Simulation summary

[DFT-LDA] Ni3Fe (space group R-3m), +1% (11-20) biaxial strain, out-of-plane dimension fixed: magnetic moment = 1.11 μB/atom [measured: unstrained Ni3Fe (Pm-3m): saturation moment per atom = 1.183 μB (magnetic induction)]
[DFT-LDA] iron monoselenide (space group P6_3/mmc), -0.75% uniaxial deformation along [1-100]: mean density of states in a window of roughly ±0.2 eV centred on EF = 1.114 states/eV per atom, avg. Fermi velocity vF = 2.667 10⁵ m/s, spin polarization near the Fermi level = -26.18 %, largest local spin magnetic moment μ_spin = 1.533 Bohr magnetons
[HSE06@PBE] W2S3Te (space group Pmc21), -1.2% uniaxial strain along [100]: theoretical direct gap Eg,dir = 1.696 eV
[revTPSS] IrRhAl2 (space group P4/mmm): volume = 13.3 Å^3/atom
[PET-OMat-S (machine-learned potential)] SnSiGe2 (space group R3m) (remark: without LO-TO splitting): highest-frequency Γ mode without LO–TO splitting = 365 cm-1
[MACE-MPA-0 (machine-learned potential)] TiSiO4 (space group I41md): elastic tensor component C44 = 156.0 GPa, Voigt-Reuss-Hill Poisson ratio ν_VRH = 0.258, polycrystalline longitudinal sound velocity = 10.19 km/s, aggregate shear-wave velocity VS = 5.818 km/s, Debye temperature derived from elastic moduli = 915.0 K
[GGA-PBEsol] PtCd2 (space group Fm-3m): mean density of states in a window of roughly ±0.2 eV centred on EF = 0.313 states/eV per atom, avg. Fermi velocity vF = 10.49 10⁵ m/s, Hill-averaged shear modulus GH = 15.12 GPa, Young's modulus (Voigt–Reuss–Hill average) = 43.17 GPa, elastic tensor component C11 = 118.9 GPa, elastic tensor component C12 = 88.87 GPa
[WC] GeBiSbSe4, 2D sheet: conduction band minimum below the vacuum level = 4.83 eV
[r2SCAN+rVV10] SnGe3Se2Te2 (space group Pm): theoretical direct gap Eg,dir = 0.895 eV
[GGA-PBE] Sn5SSe2Te2 (space group Imm2): volume = 30.2 Å^3/atom
[PBE+U] Pb3CoNb2O9 (space group Cm): magnetic moment = 0.20 μB/atom
[MACE-MPA-0 (machine-learned potential)] 10H-zinc monosulfide: formation energy from the elements = -0.82 eV/atom [measured: ZnS (F-43m): formation enthalpy = -206 kJ/mol (298 K, thermochemical tables)]
[MACE-MPA-0 (machine-learned potential)] silver metasilicate (space group Cmcm) (remark: without LO-TO splitting): highest-frequency Γ mode without LO–TO splitting = 1006 cm-1
[optB86b-vdW] L12 scandium trialuminide (space group Pm-3m): volume = 17.1 Å^3/atom
[PBE0@PBE] beta-trisilicon tetranitride (space group P6_3/m), initial structure: P63: theoretical direct gap Eg,dir = 6.674 eV [measured: Si3N4 (c (cubic), Fd-3m): band gap = 4.8 eV]
[PBE+D3(BJ)] NbWS4 (space group P-6m2), shear strain of +3.38% between the [1-100] and [11-20] directions: average nearest-neighbour interatomic distance = 2.424 Å, minimum distance from W to its nearest neighbors = 2.408 Å, longest W bond length in the first coordination shell = 2.434 Å
[r2SCAN meta-GGA] Li4Mg2PbSn (space group R-3m), uniaxial [0001] strain of +3%, laterally clamped: theoretical bandgap energy = 0.00 eV
[mBJ] Al4PAs3 (space group I-42m), at the lattice parameters of Ga4PAs3: theoretical direct gap Eg,dir = 2.258 eV
[rev-vdW-DF2] HfSiC2 (space group P6_3mc): volume = 13.1 Å^3/atom
[PW91] SnSe, sheet, +0.75% biaxial strain in its plane: ionization potential (IP) = 4.53 eV
[SevenNet-l3i5 (machine-learned potential)] In3AsSb2 (space group Cm), P1 atomic arrangement with 50% mixed pairs: volume = 34.2 Å^3/atom
[GGA-PBEsol] CuInAl (space group F-43m): volume = 18.0 Å^3/atom
[r2SCAN meta-GGA] B1 lanthanum monotelluride: mean density of states in a window of roughly ±0.2 eV centred on EF = 0.675 states/eV per atom, avg. Fermi velocity vF = 6.702 10⁵ m/s, Hill-averaged shear modulus GH = 23.40 GPa, Young's modulus (Voigt–Reuss–Hill average) = 61.89 GPa, elastic tensor component C11 = 145.7 GPa, elastic tensor component C12 = 14.35 GPa
[PBE+D3] Hg3STe2 (space group P3m1): theoretical bandgap energy = 0.00 eV
[GGA-PBE] MgSn5O6 (space group Cm), +0.8% uniaxial deformation along [010] (remark: doubtful): conduction-band effective mass = 0.45 m₀
[LAK] Sn2S3Se, 2D sheet: theoretical direct gap Eg,dir = 1.830 eV
[GGA-PBEsol] platinum: mean density of states in a window of roughly ±0.2 eV centred on EF = 1.793 states/eV per atom, avg. Fermi velocity vF = 4.309 10⁵ m/s, Hill-averaged shear modulus GH = 67.88 GPa, elastic tensor component C12 = 254.8 GPa, elastic tensor component C44 = 80.51 GPa, Voigt-Reuss-Hill Poisson ratio ν_VRH = 0.391 [measured: shear modulus = 61 GPa (fcc), C12 = 254 GPa (fcc), C44 = 76.5 GPa (fcc), Poisson's ratio = 0.38 (fcc)]
[HSE06@PBE] In3GaAl2N6 (space group P3m1): theoretical direct gap Eg,dir = 1.418 eV
[r2SCAN meta-GGA] K6ZnSe4 (space group P6_3mc): conduction-band effective mass = 0.32 m₀
[PBE+U] CdZnO2 (space group P-4m2): volume = 14.2 Å^3/atom
[MACE-MPA-0 (machine-learned potential)] TaNbO5 (space group Cm): formation energy from the elements = -2.79 eV/atom
[GFN1-xTB (tight binding)] In3P2As (space group Cc), -1% uniaxial deformation along [001]: volume = 26.9 Å^3/atom